DFT results

compound & symmetry & system & theory & result & experiment \\
\hline
cubic tungsten trioxide & Pm$\bar{3}$m, cubic & -3% uniaxial strain parallel to [110] & PBE & cell volume per atom 14 A^3/atom & unstrained WO3 (P21/c): volume = 13.22 Å³/atom (diffraction) \\
tetragonal AgInHf$_{2}$O$_{6}$ (silver indium hafnium oxide) & P4/mmm, tetragonal & - & LDA & theoretical energy gap 0.0 eV & - \\
Nb2Co3Ag & R-3m & -0.5% uniaxial strain along [1-100] & MACE-MPA-0 (machine-learned potential) & cell volume per atom 14 A^3/atom & - \\
lead selenide & - & 2D slab & PBE & average nearest-neighbour interatomic distance 2.828 Å; vertical distance between the top and bottom atoms 2.889 Å; lattice parameter a 4.409 Å; average nearest-neighbor distance at the 5-coordinate Pb site 3.060 Å & - \\
cubic strontium titanate & - & at 6 GPa & PET-MAD-S 1.6+D3(BJ) (machine-learned potential) & cell volume per atom 11 A^3/atom & SrTiO3 (Pm-3m) at ambient pressure: volume = 11.91 Å³/atom (diffraction) \\
hexagonal ZrWC$_{2}$ (zirconium tungsten carbide) & P$\bar{6}$m2, hexagonal & biaxial ε$_{∥}$ = +2%, (0001) plane & revPBE & cell volume per atom 12 A^3/atom & - \\
orthorhombic yttrium nickelate & Pnma, orthorhombic & - & r²SCAN & largest atomic spin magnetic moment 0.990 Bohr magnetons & YNiO3 (monoclinic distorted perovskite, insulating state, P21/c): ordered moment = 0.7 μB (powder, for Ni) \\
rhombohedral InGaCuO$_{4}$ (indium gallium copper oxide) & R3m, rhombohedral & +1.5% uniaxial strain parallel to [11$\bar{2}$0] & PBEsol & density of electronic states g(E) within roughly 0.2 eV on either side of the Fermi level 0.299 states/eV per atom; spin polarization near E$_{F}$ -85.42 %; largest atomic spin magnetic moment 0.593 Bohr magnetons & - \\